Simulation summary

[r2SCAN] Lu3In [Pm-3m]: volume = 26.2 Å³/atom
[the RPA on formation and cohesion (on PBEsol's orbitals)] D023 zirconium trialuminide [I4/mmm] (remark: from hcp Zr): formation energy by the RPA = -0.52 eV per atom [measured: formation enthalpy = -206 kJ/mol (at 298 K, by solution calorimetry)]
[r2SCAN] Li2Ba2BeSi5O14 [Cc]: formation energy = -3.04 eV/atom
[r2SCAN] Y3Sn [Pm-3m]: largest atomic moment = 0.54 μB, magnetisation = 0.25 T, size of the spin polarisation at Fermi level = 40 %, lead of parallel spins over the best other order = 29 meV per magnetic atom
[PBE] β-LiAsSe2: density = 4.39 g/cm³, energy above competing phases = -8 meV/atom, cohesive energy = 3.02 eV/atom
[r2SCAN] BaCaSn [P4/nmm]: density = 4.20 g/cm³, energy above competing phases = 11 meV/atom, cohesive energy = 3.28 eV/atom
[r2SCAN] K6TcAs3O [P6_3mc]: formation energy = -0.69 eV/atom
[r2SCAN+rVV10] CuMoCl4 [R-3] (remark: the magnetic order is undecided): largest atomic moment = 1.89 μB, magnetisation = 0.00 T, lead of parallel spins over the best other order = -96.3 meV per magnetic atom
[GW (G₀W₀@r2SCAN)] BaS3 [P-421m], start: r²SCAN: calculated band gap = 3.03 eV [measured: BaS3 (P-421m): band gap = 2.6 eV (film, 295 K, optical transmission)]
[r2SCAN] Ir2SbAsTe2 [P2_1]: formation energy = -0.46 eV/atom
[r2SCAN] 2H-LiNbS2: bulk modulus = 86 GPa
[the free ion's multiplets] EuMg2As2 [P-3m1]: free f ion's effective moment at 300 K = 7.9 μB
[HSE06] YZnGaO4 [R3m]: calculated band gap = 4.06 eV
[HSE06] Ba2BiH [P4/nmm]: calculated least direct gap = 1.09 eV
[PBE] MgIn2Ga [P4/nmm]: magnetic moment = 0.00 μB/atom
[PBE] Rb2CoO3 [Cmcm]: density = 3.73 g/cm³, cohesive energy = 3.91 eV/atom
[r2SCAN] TlCu2F5 [C2/c]: formation energy = -1.86 eV/atom
[r2SCAN] Tc2Al3 [P-3m1]: density = 5.58 g/cm³, energy above competing phases = 331 meV/atom, cohesive energy = 4.84 eV/atom, states at Fermi level = 0.79 per eV per atom [measured: density = 6.022 g/cm³ (X-ray)]
[HSEsol] InAlSnCl6 [Pna2_1]: volume = 29.3 Å³/atom
[r2SCAN+rVV10] RbRuBrF5 [P-1]: largest atomic moment = 1.55 μB, magnetisation = 0.00 T, lead of parallel spins over the best other order = -10 meV per magnetic atom
[PBE] Lu4Ta2O11 [C2]: volume = 12.2 Å³/atom
[r2SCANh] LiSrP [P63/mmc]: calculated band gap = 2.22 eV
[r2SCAN] SrCdSbAs [Pnma]: volume = 27.6 Å³/atom
[r2SCAN0] Si2O3(SO4) [C2]: calculated band gap = 8.61 eV
[HSE06] tellurium(IV) oxide [P-3]: calculated band gap = 1.48 eV [measured: TeO2 (amorphous): optical gap = 3.37 eV]
[r2SCAN+U] KFeF5 [C2/c]: largest altermagnetic splitting = 0.07 eV, mean altermagnetic splitting = 0.014 eV, lead of the best altermagnetic order over the best other = 0.1 meV per magnetic atom
[r2SCAN+rVV10] Y3BiS6 [C2/m]: volume = 26.0 Å³/atom
[r2SCAN+rVV10] Sc3Cr2O3Cl9 [P-3]: calculated band gap = 2.47 eV
[r2SCAN+rVV10] WBe2C2 [P6_3/mmc]: calculated least direct gap = 0.09 eV
[r2SCAN+rVV10] HfI2Br2 [P2/c]: volume = 36.5 Å³/atom
[r2SCAN] KNaSiF6 [P4/nmm]: volume = 14.4 Å³/atom [measured: KNaSiF6 (Pnma): volume = 13.94 Å³/atom (diffraction)]
[r2SCAN+rVV10] CaBi3O4Cl3 [I4mm]: formation energy = -1.84 eV/atom